DFT results

formula & symmetry & theory & result & measured \\
\hline
Mn2F5 & P4/n & r²SCAN+U fit to orders & magnon bandwidth from energy mapping 35 meV; θ$_{CW}$ (fit to energies of magnetic configurations) -7 K; magnon speed from a fit to the energies of magnetic configurations 4.0 km s⁻¹; Néel temperature in the mean-field approximation from a fit to the energies of magnetic configurations 198 K & Mn2F5 (phase not stated): Curie-Weiss temperature = -45 K (magnetic susceptibility) \\
As$_3$K$_2$Sn$_3$Tl & No. 156 & r2SCAN & density 5.11 g/cm3; energy above the lowest-energy combination of other phases 39 meV atom⁻¹; E$_{coh}$ per atom 2.80 eV/atom; N(E$_F$) 0.15 per eV per atom & - \\
FeNaO$_2$ & No. 20 & r²SCAN+U & net magnetic moment μ 0.00 μ_B/atom & FeNaO2 (R-3m): saturation moment per atom = 1.25 μB (in a saturating field, pulsed-field magnetization to 25 T) \\
AlCsSTe & No. 5 & HSEsol & atomic volume 36.3 Å³/atom & - \\